Calculated properties

compound	space group	system	functional	remark	result	expt.
CaH<sub>12</sub>O<sub>6</sub>Br<sub>2</sub>	P321, No. 150	-	DFT (PBEsol)	doubtful	hole mass (harmonic mean over directions) 1.275 m_e	-
δ′-NbN	P63/mmc	-	revPBE	-	density of states within about 0.2 eV of the Fermi level 0.203 states/eV per atom; mean Fermi velocity 4.473 10⁵ m/s	-
GeSi<sub>3</sub>O<sub>8</sub>	C2, No. 5	biaxial ε<sub>∥</sub> = +1%, (001) plane	DFT (PBE)	-	hole mass (harmonic mean over directions) 2.304 m_e; energy relative to the unstrained cell 0.298 meV/atom; mean in-plane stress, positive in tension 0.540 GPa	-
Ni4SiGe3	Pm	-1% biaxial strain in the (001) plane	DFT (PBE)	-	volume 13.2 Å³ per atom	-
HgPBr	Cm, No. 8	biaxial ε<sub>∥</sub> = -1.5%, (001) plane	DFT (LDA)	-	density of states within about 0.2 eV of the Fermi level 0.180 states/eV per atom; mean Fermi velocity 4.380 10⁵ m/s; energy relative to the unstrained cell 5.472 meV/atom; mean in-plane stress, positive in tension -2.231 GPa	-
Hf<sub>5</sub>ZrN<sub>6</sub>	P-6m2, No. 187	-	DFT (LDA)	-	density of states within about 0.4 eV of the Fermi level 0.252 states/eV per atom	-
W3MoS8	P-6m2	-	rev-vdW-DF2	-	density 6.970 g/cm³; mean distance to the nearest neighbour 2.415 Å; lattice constant a 3.169 Å; lattice constant c 24.76 Å; mean distance from the S site to its 3 nearest neighbours 2.415 Å	-
Cr<sub>2</sub>PAs	Pmn2<sub>1</sub>, No. 31	[010] axis strained uniaxially by +1%	DFT (LDA)	-	net magnetic moment 0.37 μB per atom	-
In<sub>5</sub>PAs<sub>4</sub>	Cm, No. 8	biaxial ε<sub>∥</sub> = -4.5%, (001) plane	DFT (r2SCAN)	-	volume 26.5 Å³ per atom	-
KScPb2Se6	Amm2	-	MACE-MPA-0 (machine-learned potential)	-	lowest optical phonon at the zone centre (negative if imaginary) -27.10 cm⁻¹	-
NiAs-type AlP	P63/mmc	+1% biaxial strain in the (0001) plane, other dimensions held	GFN1-xTB (tight binding)	without LO-TO splitting	highest zone-center phonon frequency 267 cm⁻¹	-
W<sub>2</sub>MoO<sub>9</sub>	P-3m1, No. 164	biaxial ε<sub>∥</sub> = +2.4%, (11-20) plane	DFT (PBEsol)	doubtful	hole mass (harmonic mean over directions) 1.854 m_e	-
Li2CO3	C2/m	-	DFT (PBEsol)	-	calculated band gap 4.41 eV	Li2CO3 (C2/c): optical gap 7.5 eV (roughly, between 7.1 and 7.6 eV by the onset's assumed shape, at 295 K, by reflection electron energy loss spectroscopy)
3R-MoS2	R3m	at 6 GPa	optB88-vdW	-	calculated smallest direct gap 1.875 eV	-
GeSi<sub>4</sub>	Cm, No. 8	biaxial ε<sub>∥</sub> = +1%, (100) plane	Tersoff (force field)	-	energy relative to the unstrained cell 2.399 meV/atom; mean in-plane stress, positive in tension 1.846 GPa	-
Ta2O5	I4/mmm	-	MACE-MPA-0 (machine-learned potential)	-	volume 19.0 Å³ per atom	Ta2O5 (Pmmm): volume 12.73 Å³/atom (diffraction)
BiSbSe<sub>3</sub>	-	atomically thin sheet, isotropic in-plane strain of +2%	hybrid DFT (HSE06)	doubtful	electron affinity 5.10 eV	-
ScTaN<sub>2</sub>	P6<sub>3</sub>/mmc, No. 194	under +1.5% shear between [11-20] and [0001]	rev-vdW-DF2	-	density of states within about 0.2 eV of the Fermi level 0.016 states/eV per atom	-
beta-Si<sub>3</sub>N<sub>4</sub>	P6<sub>3</sub>/m, No. 176	relaxed from P63	DFT (PBE)	-	energy relative to the P63/m structure 0.00 meV/atom	-
CoPtAsI	P3m1, No. 156	-	DFT (PBE)	-	density of states within about 0.2 eV of the Fermi level 0.637 states/eV per atom; mean Fermi velocity 2.507 10⁵ m/s; spin polarisation near the Fermi level -26.23 %; largest spin moment on one atom 0.355 μB	-
K<sub>2</sub>CaZnF<sub>6</sub>	P4/mmm, No. 123	-	PET-MAD-S 1.6 (machine-learned potential)	-	bulk modulus 62 GPa	-
Ga<sub>2</sub>AlPAs<sub>2</sub>	Pm, No. 6	biaxial ε<sub>∥</sub> = +2%, (001) plane	DFT (PBE)	-	hole mass (harmonic mean over directions) 0.171 m_e	-
LaNiHgSi	Cmmm	on the lattice of LaNiZnSi	DFT (r2SCAN)	-	density of states within about 0.2 eV of the Fermi level 0.584 states/eV per atom	-
Zn<sub>2</sub>SSe	P3m1, No. 156	at 3 gigapascals	DFT (PBEsol)	-	calculated band gap 1.55 eV	-
Fe<sub>3</sub>AlGe	Pm-3m, No. 221	-	DFT (PBEsol)	-	formation energy 0.80 eV per atom	-
WRh<sub>3</sub>	P6<sub>3</sub>/mmc, No. 194	biaxial ε<sub>∥</sub> = -2%, (0001) plane	DFT (PBE)	-	lattice constant a 5.395 Å; lattice constant c 4.437 Å; density 14.63 g/cm³; mean distance to the nearest neighbour 2.695 Å; shortest distance from W to its first shell of neighbours 2.697 Å; longest distance from W to its first shell of neighbours 2.712 Å	unstrained WRh3 (P63/mmc): a = 5.453, c = 4.35 Å (diffraction)
TaNb<sub>2</sub>N<sub>3</sub>	P-6m2, No. 187	biaxial ε<sub>∥</sub> = +0.75%, (0001) plane	DFT (PBEsol)	-	strain normal to the (0001) plane -0.269 %	-
rhombohedral Pb4SSeTe2	R3m	(0001) plane strained biaxially by +2%	DFT (LDA)	doubtful: the gap is so narrow that the bands may be inverted	mean electron effective mass 0.12 electron masses	-
In<sub>2</sub>PAs	P-4m2, No. 115	[100] axis strained uniaxially by +1%	MACE-MPA-0 (machine-learned potential)	-	volume 28.2 Å³ per atom	-
Pt6PbSb	P4/mmm	-	MACE-MPA-0 (machine-learned potential)	-	formation energy -0.13 eV per atom	-
GeSi<sub>3</sub>	R3m, No. 160	-	PET-OMat-S (machine-learned potential)	-	volume 21.1 Å³ per atom	-
InGaSe<sub>2</sub>	P3m1, No. 156	-	r2SCAN+D3(BJ)	-	volume 26.9 Å³ per atom	-